Simulation summary

In<sub>2</sub>GaAlSb<sub>3</sub>As in P1 (biaxial ε<sub>∥</sub> = -2%, (001) plane) was studied in DFT-PBEsol, where its calculated lowest direct band-gap energy E<sub>dir</sub> equals 0.159 eV.
MgCN<sub>2</sub> (magnesium carbodiimide) in P6<sub>3</sub>/mmc was studied in revM06, where its calculated lowest direct band-gap energy E<sub>dir</sub> equals 7.198 eV.
Within DFT-PBEsol, SrCaAl in P4/nmm (on the lattice of SrCaZn) is found to have a lowest zone-center optical phonon frequency (negative if imaginary) of 78.16 cm^-1.
Within DFT-PBEsol, CaMg2Sb2O8 in P-3 is found to have a volume of 16.1 A^3/atom.
Ba3Ti2S6 in I4/mmm (+0.5% biaxial strain in the (001) plane) was studied in DFT-PBEsol (remark: without LO-TO splitting), where its highest Γ-point phonon frequency equals 390 cm^-1.
Within PET-MAD-S 1.6 (machine-learned potential), FrBiBr<sub>6</sub> in R-3 (remark: without LO-TO splitting) is found to have a highest Γ-point phonon frequency of 153 cm^-1.
Within r2SCAN+D4, SrCaNCl in R3m is found to have a lowest zone-center optical phonon frequency (negative if imaginary) of 120.1 cm^-1, an average high-frequency dielectric constant of 4.325, a zero-frequency electronic refractive index (directional average) of 2.080 and a birefringence (n<sub>e</sub> − n<sub>o</sub>) of -0.087.
Within PET-OMat-S (machine-learned potential), AgCu<sub>2</sub>AlO<sub>4</sub> in I-42m (remark: without LO-TO splitting) is found to have a highest Γ-point phonon frequency of 665 cm^-1.
Within DFT-PBEsol, YSc<sub>3</sub>Al<sub>4</sub>Si<sub>4</sub> in Cm is found to have a volume of 17.5 A^3/atom.
B<sub>4</sub>PAsSb<sub>2</sub> in Amm2 was studied in vdW-DF3-opt2 (remark: without LO-TO splitting), where its highest Γ-point phonon frequency equals 681 cm^-1.
Within PET-MAD-S 1.6 (machine-learned potential), In3GaAs3Sb in Pm is found to have a Hill-averaged shear modulus G<sub>H</sub> of 25.74 GPa, a polycrystalline Young's modulus (Hill) of 66.43 GPa, a VRH Poisson's ratio of 0.290, a Vickers hardness (empirical model) of 3.887 GPa, a polycrystalline longitudinal sound velocity of 3.970 km s⁻¹ and a speed of sound (shear waves, polycrystal) of 2.158 km s⁻¹.
Within rVV10, BiSb<sub>3</sub>Se<sub>4</sub>Te<sub>2</sub> in Pm is found to have a formation energy from the elements of -0.21 eV per atom.
2H-tantalum(IV) sulfide (under uniaxial strain of +3% in the [1-100] direction, other dimensions fixed) was studied in rVV10, where its lowest zone-center optical phonon frequency (negative if imaginary) equals 23.42 cm^-1.
Within LMBJ, AgTlGeF<sub>6</sub> in P312 (-4.5% biaxial (0001) strain at constant perpendicular cell length) is found to have a calculated lowest direct band-gap energy E<sub>dir</sub> of 5.028 eV.
Ta<sub>2</sub>O<sub>5</sub> (tantalum(V) oxide) in Cmmm (+1.5% shear deformation between [001] and [100]) was studied in DFT-r2SCAN, where its lowest zone-center optical phonon frequency (negative if imaginary) equals -32.84 cm^-1, its average high-frequency dielectric constant equals 4.886 and its zero-frequency electronic refractive index (directional average) equals 2.211. As measured, unstrained Ta2O5 (phase not stated) has an electronic permittivity of 4.84 (from refractive index squared) and a refractive index of 2.24 (single crystal, at 514.5 nm).
Ge<sub>6</sub>S<sub>5</sub>Te in C2/m was studied in DFT-r2SCAN, where its volume equals 21.4 A^3/atom.
Within PET-OMat-S (machine-learned potential), Sc<sub>6</sub>BiAs<sub>2</sub>Se<sub>3</sub> in C2/m (remark: without LO-TO splitting) is found to have a highest Γ-point phonon frequency of 276 cm^-1.
Within SevenNet-0+D3(BJ) (machine-learned potential), BaGa<sub>2</sub>B<sub>2</sub>O<sub>7</sub> in R32 is found to have a volume of 15.9 A^3/atom. When BaGa2B2O7 (Cmcm) is measured, the volume is 12.36 Å³/atom (diffraction).
Within DFT-PBEsol, K<sub>2</sub>Cd<sub>2</sub>SnTe<sub>4</sub> in C2/m is found to have a Debye temperature derived from elastic moduli of 151.2 K.
Within DFT-PBEsol, Ta2Ir in I4/mmm is found to have a lowest zone-center optical phonon frequency (negative if imaginary) of 112.4 cm^-1.
BaKAuF<sub>6</sub> in C2 was studied in DFT-r2SCAN, where its formation energy from the elements equals -2.53 eV per atom.
Mg<sub>6</sub>ZnGa in Pm-3 was studied in N12-SX, where its calculated band gap equals 0.00 eV.
Within DFT-r2SCAN, CuHg<sub>2</sub>InTe<sub>4</sub> in Cm (+3.6% biaxial (010) strain at constant perpendicular cell length) (remark: without LO-TO splitting) is found to have a highest Γ-point phonon frequency of 151 cm^-1.
Within DFT-r2SCAN, SrCaZn in P4/nmm (remark: without LO-TO splitting) is found to have a highest Γ-point phonon frequency of 211 cm^-1.
RhIn<sub>2</sub> in Cmc2<sub>1</sub> (uniaxial [001] strain of -3%) was studied in DFT-r2SCAN, where its length of lattice vector a equals 3.046 Å, its cell length b equals 13.42 Å, its c-axis lattice parameter equals 6.459 Å, its density equals 8.367 g/cm^3, its average nearest-neighbour interatomic distance equals 2.661 Å and its shortest In–X distance (X in the first shell) equals 2.645 Å.
Zr<sub>3</sub>C<sub>2</sub>N in I4/mmm was studied in optB86b-vdW, where its volume equals 12.6 A^3/atom.
CrHfAs<sub>2</sub> in P-3m1 (biaxial ε<sub>∥</sub> = +2%, (0001) plane) was studied in WC, where its mean density of states in a window of roughly ±0.4 eV centred on E<sub>F</sub> equals 0.513 states/eV per atom and its max. atomic spin moment m<sub>s</sub> equals 2.746 μB.
Within PET-OMAD-S (machine-learned potential), Cd<sub>3</sub>HgO<sub>4</sub> in Pm-3m is found to have a maximum zone-centre vibrational frequency of the computational cell of 367.4 cm^-1 and an enthalpy of mixing ΔH<sub>mix</sub> from the Fm-3m end members CdO and HgO of 5.497 meV/atom.
CsMgBeCl<sub>5</sub> in P1 was studied in DFT-PBEsol, where its compression modulus equals 8 GPa.
Within SevenNet-l3i5 (machine-learned potential), GaInBi<sub>2</sub> in R3m is found to have a volume of 36.6 A^3/atom.
LuHfTaO<sub>6</sub> in P4<sub>2</sub>nm was studied in DFT-PBEsol, where its volume equals 12.6 A^3/atom.
Within DFT-HSE06, Sn<sub>2</sub>Se<sub>3</sub> (tin sesquiselenide) in R-3m is found to have a mean density of states in a window of roughly ±0.2 eV centred on E<sub>F</sub> of 0.327 states/eV per atom.